SrO [Pm-3m], at 10 GPa / PBEsol / mean atomic volume: 13.4 Å³/atom; vs experiment: SrO (Fm-3m) at ambient pressure: volume = 17.18 Å³/atom (diffraction)
Rb2ZnCl2Br2 [I4/mmm, no. 139] / optPBE-vdW / mean atomic volume: 31.0 Å³/atom
RbMg4Sb3 [P4/mmm, no. 123], uniaxial strain ε = +1% along [001] / HSE06 / mean atomic volume: 31.7 Å³/atom
YNi2P2 [Fddd, no. 70] / BEEF-vdW / mean atomic volume: 15.2 Å³/atom
PtZn2Ge [P6_3/mmc, no. 194] / r2SCAN / mean atomic volume: 15.9 Å³/atom
Cs3Rb3Bi2 [P3m1], +0.8% biaxial strain in the (0001) plane / PBEsol / mean atomic volume: 53.4 Å³/atom
C7H4BrNS [P2_1, no. 4] / rVV10 / mean atomic volume: 12.4 Å³/atom
RuCu [Pm-3m] / r2SCAN / mean atomic volume: 12.5 Å³/atom
Pb3S2Se [C2/c] / PET-OMAD-S (machine-learned potential) / mean atomic volume: 26.6 Å³/atom
terbium oxysulfide (Tb2O2S) [I4/mmm, no. 139] / PBEsol / mean atomic volume: 16.4 Å³/atom
Ta5CN4 [R-3m, no. 166] / r2SCAN / mean atomic volume: 10.8 Å³/atom
FrKAlAgCl6 [F-43m, no. 216] / r2SCAN / mean atomic volume: 26.3 Å³/atom